Q: What does PBEsol give for BaLaNO in R3m, rhombohedral ((10-10) plane strained biaxially by +1.5%)?
A: The V/N is 20 Å^3/atom.

Q: What does PET-OMat-S (machine-learned potential) give for HgMnO2Se2Sr2 in Cm, monoclinic?
A: The V/N is 23 Å^3/atom.

Task: estimate the r²SCAN result for AgAu2Cu2 in C2/c, monoclinic.
Answer: V/N 15 Å^3/atom

Task: estimate the HSE06 result for Ir5Pt3 in P4/mmm (at 5 GPa).
Answer: V/N 14 Å^3/atom

Q: What does PBEsol give for N2NbV in Imm2, orthorhombic (-1.2% [001] uniaxial strain)?
A: The V/N is 10 Å^3/atom.

Task: estimate the HSE06+D3(BJ) result for Hf2TiS5Se in Cm (+1.5% uniaxial strain along [100]).
Answer: V/N 21 Å^3/atom

Task: estimate the r2SCAN+SOC result for IrMo2Ni in Pmm2, orthorhombic.
Answer: V/N 14 Å^3/atom

Q: What does r2SCAN+SOC give for Br2CsK in R-3m, rhombohedral (under 3 GPa)?
A: The V/N is 36 Å^3/atom.

Q: What does PET-MAD-S 1.6 (machine-learned potential) give for F3HLi4 in Pm-3m, cubic?
A: The V/N is 8 Å^3/atom.

Task: estimate the r²SCAN result for F6PdRu in R-3, rhombohedral ((0001) plane strained biaxially by -1%).
Answer: V/N 13 Å^3/atom

Task: estimate the BEEF-vdW result for C15 Cr2Ta (-2% [111] uniaxial strain).
Answer: V/N 14 Å^3/atom
Experimentally, unstrained Cr2Ta (P63/mmc) has a volume of 14.11 Å³/atom (diffraction).

Q: What does MACE-MPA-0 (machine-learned potential) give for Cs2O4W in I-42m, tetragonal?
A: The V/N is 34 Å^3/atom.

Task: estimate the MS-B86bl result for HgZnTe2 in R3m.
Answer: V/N 32 Å^3/atom

Task: estimate the HSE06+D3(BJ) result for HfTiSe2Te2 in P-3m1 (+1% uniaxial strain along [11-20]).
Answer: V/N 24 Å^3/atom

Q: What does r²SCAN give for GeNi in Pm-3m, cubic?
A: The V/N is 13 Å^3/atom.
In the lab, GeNi (Pnma) shows a volume of 13.40 Å³/atom (diffraction).

Task: estimate the r²SCAN result for Al2AsP in P-4m2, tetragonal.
Answer: V/N 22 Å^3/atom

Task: estimate the r²SCAN result for LuIn2GaN4 in P3m1.
Answer: V/N 15 Å^3/atom

Q: What does r2SCAN+rVV10 give for LiScSn2O6 in R3?
A: The V/N is 11 Å^3/atom.

Task: estimate the PET-OMat-S (machine-learned potential) result for Cu6NZn2 in Fm-3m, cubic.
Answer: V/N 12 Å^3/atom

Task: estimate the r2SCAN+rVV10 result for Br3Hg2I in Cm, monoclinic (under 1 GPa).
Answer: V/N 32 Å^3/atom

Q: What does r²SCAN give for Cr2FeS4 in C2/m, monoclinic (under 12 GPa)?
A: The V/N is 13 Å^3/atom.
Experimentally, Cr2FeS4 (Fd-3m) at ambient pressure has a volume of 17.85 Å³/atom (diffraction).

Task: estimate the PBEsol result for CsO8RbSrTe2 in R3m, rhombohedral.
Answer: V/N 19 Å^3/atom

Q: What does r²SCAN give for MgCdZn4O6 in P3m1?
A: The V/N is 12 Å^3/atom.

Q: What does r²SCAN give for Ca5NbO6 in C2/m, monoclinic (+1.2% [100] uniaxial strain)?
A: The V/N is 13 Å^3/atom.